| Formula | Symmetry | Case | Method | Volume [Å³ per atom] | experimental value |
|---|---|---|---|---|---|
| rock-salt hafnium nitride | - | - | WC | 11.5 | volume 11.53 Å³/atom (diffraction) |
| Sr2InTaO6 | Fm-3m | - | DFT-PBEsol | 13.5 | volume 13.84 Å³/atom (diffraction) |
| Ni | Im-3m | - | DFT-PBEsol | 10.6 | Ni (Fm-3m): volume 10.94 Å³/atom (293 K, diffraction) |
| KLaRu2O6 | P4/mmm | under biaxial strain of -3% in the (100) plane | SevenNet-l3i5 (machine-learned potential) | 12.2 | - |
| TiNiSi2 | P4/mmm | -1.5% biaxial strain in the (110) plane | PET-OMAD-S (machine-learned potential) | 12.1 | - |
| beta-copper(I) iodide | P63mc | - | GFN1-xTB (tight binding) | 29.7 | volume 28.51 Å³/atom (diffraction) |
| BaCaF2Cl2 | P4mm | uniaxial [001] strain of -1.6% | SevenNet-0 (machine-learned potential) | 20.8 | - |
| SbTiNbO6 | P-1 | +1% biaxial strain in the (001) plane | DFT-PBEsol | 12.3 | - |